Simulation summary

Task: estimate the rVV10 result for Ru substituting for S (site 8 of 8) in AsS<sub>2</sub> (space group P2<sub>1</sub>, #4) (1 in 16) (remark: doubtful: the moment doesn't fit the electron count, so bands are partly filled on this k-mesh).
Answer: net spin moment of the cell 0.697 μB and largest spin moment on one atom 0.409 μB

Task: estimate the SOGGA result for Zn substituting for Li in CsLiHgSe<sub>2</sub> (space group I-4m2, #119) (1 in 5).
Answer: substitution energy 2.01 eV

Task: estimate the DFT (r2SCAN) result for Rh<sub>2</sub>Co<sub>3</sub>Ni (11-20) (space group P3m1, #156) (5.1 Å film).
Answer: density of states within about 0.2 eV of the Fermi level 0.938 states/eV per atom, spin polarisation near the Fermi level -60.73 % and largest spin moment on one atom 2.158 μB

Q: What does PBEsol+DMFT give for FeNi<sub>4</sub>Al<sub>3</sub> (space group Cmmm, #65) (remark: not the ground state)?
A: The largest lasting moment of a d shell in the paramagnet is 2.338 μB and the largest instantaneous moment of a d shell is 2.588 μB.

Q: What does PET-MAD-S 1.6 (machine-learned potential) give for a neutral Se vacancy in ScSeS (space group P-1, #2) (36-atom cell, from the pure elements)?
A: The formation energy is 0.18 eV.

Task: estimate the M11-L result for LaCuIrGe<sub>2</sub> (space group I-4m2, #119).
Answer: density of states within about 0.4 eV of the Fermi level 0.631 states/eV per atom

Task: estimate the DFT (PBEsol) result for the neutral H interstitial in LaY<sub>4</sub>Se<sub>5</sub> (space group R-3m, #166) (30-atom cell, from the pure elements).
Answer: formation energy -0.15 eV

Task: estimate the r²SCAN+rVV10 result for Cu3Mo2O9 (space group P-1).
Answer: largest spin moment on one atom 0.699 μB
Experiment gives Cu3Mo2O9 (monoclinic P2_1/m, P21/m) an ordered moment of 0.74 μB (for Cu, 1.6 K, neutron powder diffraction).

Q: What does DFT (PBEsol) give for sodium azide (10-10) (space group R-3m, #166) (6.3 Å film)?
A: The electron affinity is 2.84 eV.

Q: What does DFT (PBEsol) give for Ta3Mo4 (space group I4/mmm)?
A: The bulk modulus is 257 GPa.

Task: estimate the rev-vdW-DF2 result for Sb<sub>2</sub>TeSe<sub>2</sub> (space group C2/m, #12).
Answer: transverse speed of sound in a polycrystal 1.900 km/s and elastic Debye temperature 204.3 K

Q: What does PET-MAD-S 1.6 (machine-learned potential) give for thallium aluminum molybdate (space group P-3m1, #164)?
A: The volume is 16.4 Å³ per atom.

Task: estimate the DFT-LDA result for ScZr2Bi (space group Cmcm).
Answer: density of states within about 0.2 eV of the Fermi level 0.955 states/eV per atom

Q: What does DFT (PBEsol) give for As substituting for Pd in A15 V<sub>3</sub>Pd (1 in 8)?
A: The substitution energy is -1.58 eV.

Task: estimate the hybrid DFT (HSE06) result for ScAl<sub>2</sub>Si<sub>2</sub> (space group P-3m1, #164) (remark: doubtful: it includes the strain energy of another functional's geometry).
Answer: formation energy -0.33 eV per atom

Task: estimate the r²SCAN+rVV10 result for Pb substituting for Pt (next to 4 Co, 4 Ni and 4 Pt) in CoPt<sub>2</sub>Ni<sub>2</sub> (space group I4mm, #107) (1 in 10) (remark: doubtful: it includes the strain energy of another functional's geometry).
Answer: substitution energy 1.18 eV